V (space group Im-3m), (111) surface, 3.4 Å film by r2SCAN+D3(BJ) → surface energy γ 3.20 J/m2 [measured: V (bcc, Im-3m): mean surface energy 2.5 J/m²]
orthorhombic LaYO3 (space group Pnma), (100) surface, 6.0 Å film by HSE06 → computed direct band gap 4.196 eV
SnIn$_2$TeO$_8$ (space group Cmmm), Sb-for-Sn substitution, 1 in 4 by r2SCAN (remark: doubtful) → energy of substitution 1.27 eV
NaHClBr(0 1 0) surface (space group Cm), 8.8 Å film by PBEsol+D3(BJ) → E$_{vac}$ − E$_{CBM}$ 2.13 eV
CoCu$_2$Sr$_2$O$_2$S$_2$(1 0 0) surface (space group I4/mmm), 5.7 Å film by PBEsol+DMFT → largest long-lived d-shell local moment in the paramagnetic state 2.690 Bohr magnetons, maximum equal-time d-shell moment 2.748 Bohr magnetons
CoNi (space group P-6m2), (11-20) surface, 6.1 Å film by PBEsol → magnetization M 1.26 μB/atom
CrV$_3$ (space group P4/mmm) by PBEsol → mean density of states in a window of roughly ±0.2 eV centred on E$_F$ 1.405 states/eV per atom, average v$_F$ 3.724 10⁵ m/s
W$_3$Ta$_2$ (space group P4/mmm) by r2SCAN → formation energy from the elements -0.10 eV atom⁻¹
rock salt GaN (space group Fm-3m) by vdW-DF3-opt1 → computed largest eigenvalue gap in the neighborhood of the Fermi level 0.306 eV, computed ε(lowest unoccupied) − ε(highest occupied) 0.306 eV [measured: GaN (P63mc): band gap 3.34 eV]
β-MoB by r2SCAN → mean density of states in a window of roughly ±0.4 eV centred on E$_F$ 0.412 states/eV per atom
Zn$_3$PBrI$_2$ (space group Pm), neutral I vacancy (3-fold site), 28-atom cell, from the pure elements by PBEsol → formation enthalpy 3.14 eV
HfB$_2$, (10-11)-cut slab, about 15 Å thick, with Zr for the outermost Hf by HSE12s → mean density of states in a window of roughly ±0.2 eV centred on E$_F$ 0.145 states/eV per atom
Al$_6$Cu$_5$Rh(0 1 0) surface (space group Cmmm), 6.3 Å film by PBEsol (remark: doubtful) → mean density of states in a window of roughly ±0.2 eV centred on E$_F$ 0.299 states/eV per atom
MnMoSc$_2$(1 1 0) surface (space group P4mm), 8.5 Å film by PBEsol → surface energy γ 1.60 J/m2
NiTa2F12 (space group P-1), sheet, 1 layer by rVV10 → maximum local spin moment 1.719 Bohr magnetons
Al$_3$Zr$_{12}$Sc (space group P4/mmm), neutral Al-on-Zr antisite (site 2 of 5), 32-atom cell by r2SCAN → average outward movement of the atoms coordinating the defect site -0.071 angstrom, maximum atomic displacement in the host lattice 0.221 angstrom